First-principles data

antifluorite K2O by RPBE -> unit-cell parameter a 6.645 Å [expt.: a = 6.436 Å (anti-fluorite, 298 K)]
orthorhombic SnCsI3 (Pnma, orthorhombic) by AM05 (remark: it relaxed far from the starting structure) -> unit-cell parameter a 8.835 Å, unit-cell parameter b 12.375 Å, unit-cell edge length c 8.591 Å [expt.: a = 10.35, b = 4.763, c = 17.684 Å (300 K, diffraction, on the paper's own axes)]
spinel CdCr2O4 (Fd-3m) by r2SCANh -> unit-cell parameter a 8.591 Å [expt.: a = 8.596 Å (diffraction)]
PdTe2 (P-3m1) by r2SCAN -> unit-cell parameter a 4.068 Å, unit-cell edge length c 5.239 Å [expt.: a = 4.028 Å (Cd(OH)2 (C6) type)]
monoclinic CrPbO4 by r2SCAN -> unit-cell parameter a 6.807 Å, unit-cell parameter b 7.439 Å, unit-cell edge length c 8.744 Å, unit cell parameter beta 127.17 deg [expt.: b = 7.438 Å (single crystal, single-crystal X-ray diffraction, on the paper's own axes)]
hambergite (Be2BO4H) by BLYP -> unit-cell parameter a 4.481 Å, unit-cell parameter b 10.037 Å, unit-cell edge length c 12.409 Å [expt.: a = 4.434, b = 9.754, c = 12.231 Å (diffraction, on the paper's own axes)]
Pb4FeSb6S14 (P21/c) by r2SCANh -> unit-cell parameter a 4.090 Å, unit-cell parameter b 19.407 Å, unit-cell edge length c 15.763 Å, unit cell parameter beta 92.00 deg
orthorhombic AlLa (Cmcm, orthorhombic) by r2SCAN -> unit-cell parameter a 9.461 Å, unit-cell parameter b 7.787 Å, unit-cell edge length c 5.762 Å
orthorhombic PbVO5SeF (Pbca, orthorhombic) by vdW-DF-cx -> unit-cell parameter a 8.140 Å, unit-cell parameter b 12.912 Å, unit-cell edge length c 9.800 Å [expt.: a = 8.147, b = 13.026, c = 9.812 Å (293 K, diffraction, on the paper's own axes)]
monoclinic AlI3 (P2_1/c, monoclinic) by PBEsol -> unit-cell parameter a 9.626 Å, unit-cell parameter b 6.143 Å, unit-cell edge length c 11.870 Å, unit cell parameter beta 107.82 deg
CrB-type ScSi (Cmcm, orthorhombic) by r2SCANh -> unit-cell parameter a 3.990 Å, unit-cell parameter b 9.881 Å, unit-cell edge length c 3.655 Å [expt.: a = 3.988, b = 9.882, c = 3.659 Å (powder, experimental cell quoted from ICSD 42946, on the paper's own axes)]
trigonal Te (P3_121, trigonal) by vdW-DF-cx -> unit-cell parameter a 4.321 Å, unit-cell edge length c 6.002 Å [expt.: a = 4.457, c = 5.927 Å (A8 (Se type), hexagonal, 298 K)]
A15 AlNb3 (Pm-3n, cubic) by PBEsol -> unit-cell parameter a 5.144 Å [expt.: a = 5.197 Å]
L12 Cu3Au (Pm-3m) by revPBE -> unit-cell parameter a 3.810 Å [expt.: a = 3.747 Å (L1_2, ordered)]
CaB4O7 (P21/c) by PBE -> unit-cell parameter a 7.944 Å, unit-cell parameter b 9.938 Å, unit-cell edge length c 14.569 Å, unit cell parameter beta 120.69 deg
B11 TiAg (P4/nmm) by HSE06 -> unit-cell parameter a 2.906 Å, unit-cell edge length c 8.180 Å [expt.: a = 2.903 Å]